Calculated properties

| Compound | Symmetry | System | Theory | Remark | Result | measured |
|---|---|---|---|---|---|---|
| Au$_{2}$InTa$_{2}$ | I4/mmm | at the lattice parameters of Ta$_{2}$Rh$_{2}$In | HSE06 hybrid DFT | - | theoretical band gap 0.0 eV | - |
| GeMg$_{3}$Se$_{8}$Zn$_{3}$ | C2/m | - | SevenNet-0 (machine-learned potential) | - | lowest optical phonon at the zone centre (negative if imaginary) -38.14 cm⁻¹ | - |
| As$_{2}$Cs$_{2}$HgNa$_{2}$ | R$\bar{3}$m | - | r2SCAN meta-GGA | without LO-TO splitting | highest zone-center phonon frequency 238 cm-1 | - |
| chalcopyrite As$_{2}$CdGe | - | [001], [110] shear strain component = +1.2% | r2SCAN meta-GGA | doubtful: the gap is so narrow that the bands may be crossed or inverted | theoretical band gap 0.1 eV | unstrained As2CdGe (I-42d): band gap 0.53 eV (0 K) |
| Mg$_{3}$N$_{2}$ | P6$_{3}$/mmc | - | DFT (PBEsol) | - | lowest optical phonon at the zone centre (negative if imaginary) 137.1 cm⁻¹; mean electronic relative permittivity 5.638; long-wavelength refractive index (mean over directions) 2.374 | Mg3N2 (Ia-3): refractive index 2.3 (film, at 886 nm, spectroscopic ellipsometry) |
| Cl$_{3}$F$_{3}$Fr$_{2}$GaNa | Fmm2 | - | N12 | doubtful: it includes the strain energy of another functional's geometry | energy of mixing from Fr2NaGaF6 and Fr2NaGaCl6 in the Fm-3m structure 44.10 meV/atom | - |
| CuFSSr | P4/nmm | - | MS-B86bl | - | volume 17 Å³/atom | volume 16.94 Å³/atom (diffraction) |
| HfS$_{2}$ | I4/m | - | HISS | - | theoretical band gap 2.4 eV | HfS2 (P-3m1): band gap 1.96 eV |
| KO$_{3}$Ta | Pm$\bar{3}$m | - | BLYP | - | mean electronic relative permittivity 5.382; long-wavelength refractive index (mean over directions) 2.320; birefringence (extraordinary less ordinary index) 0.000 | electronic permittivity 4.3 (single crystal, infrared reflectivity), refractive index 2.24 (cubic perovskite, single crystal, paraelectric phase) |
| Cu$_{4}$RbS$_{3}$ | P4/mmm | at the lattice parameters of KCu$_{4}$S$_{3}$ | HISS | doubtful: the average over energy may be far from the value at the Fermi level itself, and can even change the other way | density of states within about 0.2 eV of the Fermi level 0.333 states/eV per atom | - |
| BeCaHP | P3m1 | - | DFT (PBEsol) | - | static dielectric constant 15 | - |
| Ir$_{6}$RuV | P4/mmm | - | MACE-MPA-0 (machine-learned potential) | - | shear modulus (Hill average) 230.8 GPa; Young's modulus (Hill average) 579.0 GPa; elastic constant C11 725.3 GPa; elastic constant C12 196.3 GPa; elastic constant C13 264.4 GPa; elastic constant C33 636.2 GPa | - |